Computed values

monoclinic In4AlN3Sb2 in Cm | r²SCAN | N(E) within ~0.2 eV of E_F 0.226 states/eV per atom
Pt3NiSi4 in Pm, -2% biaxial strain in the (010) plane | GGA-PBE | mean atomic volume 14.3 Å^3/atom
zincblende tantalum carbide | r²SCAN | mean atomic volume 13.9 Å^3/atom [lab value: TaC (Fm-3m): volume = 11.04 Å³/atom (diffraction)]
C3Si in P-4m2, -2% biaxial strain in the (001) plane | GFN1-xTB (tight binding) | mean atomic volume 8.0 Å^3/atom
monoclinic TiV3O8 in P2/m | GGA-PBEsol | lattice parameter along the a axis 4.553 Å | cell parameter along the b axis 2.843 Å | lattice parameter c 9.127 Å | calculated density 4.620 g/cm3 | average nearest-neighbor distance 1.903 Å | conventional unit cell angle β 90.33 deg
monoclinic Ag2In3 in C2/m, at 0.5 GPa | GGA-PBEsol (remark: doubtful: the k-mesh, or the interpolation on it, may be too coarse) | lattice parameter along the a axis 5.729 Å | cell parameter along the b axis 3.203 Å | lattice parameter c 11.55 Å | average nearest-neighbor distance 2.887 Å | shortest In–neighbor distance in the first coordination shell 2.887 Å | longest In bond length in the first coordination shell 3.282 Å
orthorhombic ordered Ta0.5Nb0.5P in Imm2, +2% biaxial strain in the (001) plane | GGA-PBE | mean atomic volume 16.3 Å^3/atom
tetragonal calcium carbide | GW (G₀W₀@PBE) | calculated minimum direct band gap 4.330 eV
Cd2Zn2S3Se in P3m1 | Stillinger-Weber (force field) | mean atomic volume 22.7 Å^3/atom
trigonal TiMoS2Se2 in P3m1, -1.5% uniaxial strain along [1-100], other dimensions held | GFN1-xTB (tight binding) (remark: doubtful: it relaxed to a cell whose proportions differ from the given one's by over 8%) | E(ε) − E(0) 1.579 meV atom⁻¹ | stress along the uniaxial loading direction (positive for tension) -1.900 GPa
Mo2S3Se in P3m1 | LDA | mean atomic volume 17.7 Å^3/atom
rhombohedral ordered Si0.5Ge0.5 in R3m, +2.4% biaxial strain in the (0001) plane, other dimensions held | Tersoff (force field) | E(ε) − E(0) 15.82 meV atom⁻¹ | mean biaxial stress (tension positive) 4.718 GPa
Zn2HfGeO6 in R3 | GGA-PBEsol | calculated density 7.533 g/cm3 | average nearest-neighbor distance 1.940 Å | lattice parameter along the a axis 5.145 Å | lattice parameter c 13.79 Å | mean distance between the germanium site and the 6 closest atoms 1.915 Å
Sc2Ge2Te5 in P-3m1 | GLLB-SC | harmonic mean of the directional hole effective masses 0.566 m₀
tetragonal W2CrAlN2 in P4mm, -1.5% biaxial strain in the (001) plane | GGA-PBE | mean atomic volume 11.5 Å^3/atom
ordered Ge0.5Sn0.5I2, nanosheet, -0.75% biaxial strain in its plane | GGA-PBE (remark: doubtful) | harmonic mean of the directional hole effective masses 1.226 m₀
rhombohedral ordered AlP0.25As0.75 in R3m, +3% biaxial strain in the (0001) plane | GFN1-xTB (tight binding) | mean atomic volume 22.5 Å^3/atom
tetragonal MoSn2 in I4/mmm | GGA-PBE | Debye characteristic temperature from elastic data 362.2 K
T-lanthanum cuprate in I4/mmm, +2.4% biaxial strain in the (110) plane | GGA-PBEsol | lattice parameter along the a axis 3.761 Å | lattice parameter c 13.36 Å | calculated density 7.130 g/cm3 | average nearest-neighbor distance 2.147 Å | shortest Cu–neighbor distance in the first coordination shell 1.881 Å | longest Cu bond length in the first coordination shell 1.881 Å [lab value: unstrained La2CuO4 (Cmce): density = 7.03 g/cm³ (single crystal, annealed in N2); unstrained La2CuO4 (K2NiF4 type, I4/mmm): a = 3.79, c = 13.19 Å (oxygen excess delta, non-superconducting)]
Cu2InGaO4 in P-3m1, -2.4% uniaxial strain along [1-100] | MACE-MPA-0 (machine-learned potential) | frequency of the lowest Γ-point optical mode (negative values denote imaginary frequencies) 43.56 1/cm
monoclinic ordered Cd2MnSe1.5Te1.5 in Pm | SevenNet-l3i5 (machine-learned potential) | ΔH_f -0.44 eV/atom
4H-silicon carbide, -2.4% uniaxial strain along [0001] | PET-OMat-S (machine-learned potential) (remark: without LO-TO splitting) | ω_max(Γ) 939 1/cm [lab value: unstrained SiC (3-layer polytype, F-43m): highest zone-centre phonon = 795 cm⁻¹ (Raman)]
rhombohedral indium monosulfide in R3m | r²SCAN+D3(BJ) | calculated minimum direct band gap 1.240 eV [lab value: InS (β, orthorhombic): smallest direct gap = 2.58 eV]
tetragonal ordered Mg0.5Zn0.5O in P-4m2, +1.2% biaxial strain in the (001) plane | GLLB-SC | effective mass of electrons 0.35 m₀